| Crystal | Space group | Case | Method | Remark | Result | lab value |
|---|---|---|---|---|---|---|
| hexagonal Ti-Co-Ir compound Ti3Co2Ir3 | #189 | - | r2SCAN+rVV10 | doubtful | DOS near EF (about ±0.2 eV) 0.825 states/eV per atom | - |
| SrZrPd2 | P4/mmm | -1.5% biaxial strain in the (001) plane | PET-OMAD-S (machine-learned potential) | - | frequency of the lowest Γ-point optical mode (negative values denote imaginary frequencies) 70.24 cm-1 | - |
| MgZnSn | F-43m | - | r2SCAN+SOC | - | ΔEf -0.12 eV atom⁻¹ | - |
| monoclinic indium(II) selenide (InSe) | #12 | -3% strain applied along the [001] axis | HSE06+D3 | - | lattice parameter a 11.59 angstrom; b-axis length 4.093 angstrom; unit cell dimension c 4.953 angstrom; mass per unit volume 5.822 g/cc; mean distance to the closest neighbouring atom 2.668 angstrom; shortest Se–neighbor distance in the first coordination shell 2.668 angstrom | unstrained InSe (rhombohedral, R3m): density 5.53 g/cm³ |
| FeNi3 | P4/mmm | - | PBEsol+SOC | not the ground state | DOS near EF (about ±0.4 eV) 1.329 states/eV per atom; largest on-site spin moment 2.850 μB; maximum absolute m_orb over all atomic sites 0.062 μB | FeNi3 (Pm-3m): ordered moment 2.97 μB (for Fe, neutron diffraction) |
| orthorhombic Al2Sn2Se3S | #42 | - | DFT (r2SCAN) | - | mass per unit volume 4.514 g/cc; mean distance to the closest neighbouring atom 2.511 angstrom; lattice parameter a 6.205 angstrom; b-axis length 11.17 angstrom; unit cell dimension c 11.89 angstrom; mean interatomic distance between sulfur and its 2 nearest neighbouring atoms 2.271 angstrom | - |
| LaTi2Zn | P4mm | - | DFT (PBEsol) | - | ρ × λ (directional average) 9.497 10⁻¹⁶ Ω m²; in-plane ρλ product 8.103 10⁻¹⁶ Ω m²; ρ0λ along c 14.48 10⁻¹⁶ Ω m²; VRH Poisson's ratio 0.287; longitudinal wave velocity of the polycrystalline aggregate 4.491 km/s; transverse wave speed cT in a polycrystalline solid 2.456 km/s | - |
| orthorhombic Mn-Fe-Al compound MnFe5Al3 | #42 | - | DFT (PBEsol) | doubtful | net magnetization 0.16 μB/atom | - |
| hexagonal Au-Ag compound Au5Ag | #189 | [0001], [11-20] shear strain component = +2.25% | PET-OMAD-S (machine-learned potential) | without LO-TO splitting | highest optical phonon frequency at Γ 150 cm-1 | - |
| AgMg2GaS4 | I-42m | - | DFT (r2SCAN) | - | direction-averaged hole mass mh (harmonic mean) 1.988 m₀ | - |
| orthorhombic vanadium molybdenum oxide (V2MoO8) | #35 | under uniaxial strain of +2% in the [100] direction, other dimensions fixed | DFT (r2SCAN) | without LO-TO splitting | highest optical phonon frequency at Γ 1005 cm-1 | - |
| tetragonal PbGe3Te8 | #89 | - | hybrid DFT (HSE06) | - | computed E_gap 0.00 eV | - |
| Mn2NiAl3 | P4/mmm | - | DFT-LDA | - | computed E_gap 0.00 eV | - |
| WCoCuAl | P4mm | - | WC | - | volume 12.7 Å^3/atom | - |
| orthorhombic lanthanum nickel antimonide (La2NiSb) | #38 | - | hybrid DFT (HSE06) | - | frequency of the lowest Γ-point optical mode (negative values denote imaginary frequencies) 50.94 cm-1 | - |
| tetragonal MgCu2GeTe4 | #121 | (001) biaxial strain, ε = +1.5% | DFT (r2SCAN) | - | strain energy per atom 2.388 meV per atom; mean in-plane stress σ∥ (positive = tensile) 0.886 GPa | - |
| orthorhombic potassium sodium arsenide (KNa2As) | #59 | - | HSE03 | - | volume 30.1 Å^3/atom | - |
| rhombohedral Be3Zn2SeTe4 | #160 | under uniaxial strain of -2.25% in the [11-20] direction, other dimensions fixed | PET-MAD-S 1.6 (machine-learned potential) | - | strain energy per atom 3.919 meV per atom; uniaxial stress (+ tensile, − compressive) -2.420 GPa | - |
| cubic barium lanthanum sulfide (BaLa2S4) | #227 | - | DFT (PBEsol) | - | average electron effective mass 0.64 m₀ | - |
| KMg4Sb3 | R-3m | - | mTASK | - | computed E_gap 1.81 eV | - |
| rhombohedral tetraaluminium tricarbide | #166 | biaxially strained by -3% in the (10-10) plane, cell otherwise fixed | hybrid DFT (HSE06) | - | computed E_gap 1.94 eV | unstrained Al4C3 (R-3m): band gap 2.3 eV (single crystal, optical absorption) |
| triclinic AgCuCdSnSeS3 | #1 | (010) biaxial strain, ε = +3% | DFT (r2SCAN) | without LO-TO splitting | highest optical phonon frequency at Γ 306 cm-1 | - |
| NiAlGe | P4/nmm | - | r2SCAN+rVV10 | - | DOS near EF (about ±0.2 eV) 0.332 states/eV per atom | - |
| tetragonal CsHI2 | #140 | - | sX-LDA | - | frequency of the lowest Γ-point optical mode (negative values denote imaginary frequencies) 18.25 cm-1 | - |